First-principles data

According to DFT-PBEsol, tetragonal BiGa₂As [P-4m2] has a computed band gap of 0.00 eV.
According to DFT-PBEsol, CdZn2S3 [P3m1] (+1.6% biaxial strain in the (11-20) plane) (remark: without LO-TO splitting) has a highest-frequency Γ mode without LO–TO splitting of 328 cm^-1.
According to DFT (LDA), Cs4Au2SbAs [Amm2] has a mean atomic volume of 34.9 A^3/atom.
At the DFT-HSE06 level, tetragonal KHI₂ [I4/mcm] ((001) in-plane biaxial strain of +3%, no out-of-plane cell relaxation) shows a computed band gap of 4.57 eV.
At the DD-r2SCANH level, Bi4Sb2S3 [P-3m1] (+1.5% biaxial strain in the (0001) plane) shows a computed band gap of 0.65 eV.
According to WC, orthorhombic PtGeTe [Pmn2₁] has a computed band gap of 0.00 eV.
At the r2SCAN+rVV10 level, monoclinic MoMgSe₄ [C2/c] ((010) in-plane biaxial strain of -1.5%) shows a D(E) averaged from about 0.4 eV below to about 0.4 eV above EF of 0.381 states/eV per atom, a strain energy per atom of 2.957 meV/atom and a ⟨σ∥⟩ (tension positive) of -1.302 GPa.
According to MS2, orthorhombic AuRbSe [Cmcm] (lattice fixed to that of CsAuSe) has an electron effective mass of 0.46 m_0.
At the DD-PBE0 level, monoclinic Pt₂Cs₄S₂TeSe [Cm] (under 2 GPa) shows a computed band gap of 2.25 eV.
Measurements on TiO2 (Pnma) find a = 9.459, b = 2.958, c = 4.902 Å (diffraction, on the paper's own axes) and a density of 3.87 g/cm³ (TiO2-R (ramsdellite)). At the DFT-r2SCAN level, ramsdellite-type TiO₂ shows a unit-cell edge length a of 9.403 Å, a lattice parameter b of 2.960 Å, a lattice constant c of 4.887 Å, a calculated density of 3.901 g/cm³ and an average nearest-neighbor distance ⟨dNN⟩ of 1.878 Å.
At the DFT-PBEsol level, monoclinic SnCdPb₂Se₄ [P2/m] shows a ΔHf of -0.49 eV/atom.
At the r2SCAN+rVV10 level, ZrRuNiMg [F-43m] shows a D(E) averaged from about 0.2 eV below to about 0.2 eV above EF of 0.298 states/eV per atom, an average vF of 3.720 10⁵ m/s, a ħω_p (directional average) of 2.783 eV and a ⟨ρλ⟩ (orientational average) of 25.13 10⁻¹⁶ Ω m².
At the DFT-r2SCAN level, tetragonal CuY₂Ca [P4/mmm] shows an intrinsic resistivity at 300 K of 49.7 uOhm cm.
According to HSE06+D3, hexagonal TeAsCl [P6₃mc] has a computed band gap of 1.81 eV.
At the DFT-HSE06 level, monoclinic Zn₂HgCdSe₄ [Cm] (uniaxially strained by +1% along [100]) shows a computed lowest direct bandgap of 1.262 eV, a strain energy per atom of 0.472 meV/atom and a stress along the uniaxial loading direction (positive for tension) of 0.584 GPa.
At the HSE06+D3 level, cubic SiF₄ [I-43m] (under 2 GPa) (remark: without LO-TO splitting) shows a highest-frequency Γ mode without LO–TO splitting of 987 cm^-1.
At the DFT (LDA) level, tetragonal GaPd₅P [P4/mmm] shows a D(E) averaged from about 0.2 eV below to about 0.2 eV above EF of 0.120 states/eV per atom.
At the r2SCAN0 level, orthorhombic PdRb₂TeSe [Imm2] shows a computed band gap of 2.22 eV.
According to DFT-r2SCAN, trigonal Pb₄SiGe₃ [P3m1] ((10-10) in-plane biaxial strain of -2.25%) has a mean atomic volume of 30.4 A^3/atom.
In experiments on unstrained MgCN2 (R-3m), a = 3.273, c = 14.128 Å (powder X-ray diffraction). At the DFT-r2SCAN level, rhombohedral MgCN₂ [R-3m] ((0001) in-plane biaxial strain of +2%) shows a unit-cell edge length a of 3.329 Å, a lattice constant c of 14.04 Å, a calculated density of 2.377 g/cm³, an average nearest-neighbor distance ⟨dNN⟩ of 1.474 Å, a shortest C nearest-neighbour distance of 1.225 Å and a maximum first-shell bond length around carbon of 1.225 Å.
According to DFT-PBEsol, rhombohedral Mg₄BeS₄Te [R3m] has a ΔHf of -1.11 eV/atom.
According to r2SCAN+rVV10, monoclinic MnNbTe₄ [P2/m] (lattice fixed to that of IrMnTe₄) has a magnetization M of 0.71 μ_B/atom.
According to DFT-PBEsol, monoclinic GaNaAs [C2/m] has a min. optical phonon freq. at Γ (imag. as negative) of 77.10 cm^-1.
At the DFT (LDA) level, monoclinic CdCu₂GeSSe₃ [Cm] (under 3 GPa) shows a mean atomic volume of 20.9 A^3/atom.